Computed values

## epsilon-TaN in P$\bar{6}$2m, hexagonal
MACE-MPA-0 (machine-learned potential) results
V/N: 11.2 Å³/atom
observed: volume 11.34 Å³/atom (diffraction)

## Mg2Sc2Co in I4/mmm, at 8 GPa
PET-OMat-S (machine-learned potential) results
V/N: 17.9 Å³/atom